First-principles data

[r2SCAN] W₅Ge₃ (tungsten germanide) (space group P6₃/mcm, #193), +0.75% (0001) biaxial strain: electronic DOS in a window of about ±0.4 eV centered on the Fermi energy = 0.668 states/eV per atom
[r2SCAN] cubic LaCoO3 (space group Pm-3m), at 2.5 GPa (remark: doubtful): maximum site-projected spin moment = 1.522 μB
[PBEsol] FeB (iron boride) (space group Pnma, #62), uniaxial strain ε = -1.5% along [100]: average volume per atom = 7.7 Å3/atom [expt.: unstrained FeB (Pnma): volume = 8.23 Å³/atom (300 K, diffraction)]
[rev-vdW-DF2] moncheite (PtTe₂): average volume per atom = 25.9 Å3/atom [expt.: volume = 24.43 Å³/atom (diffraction)]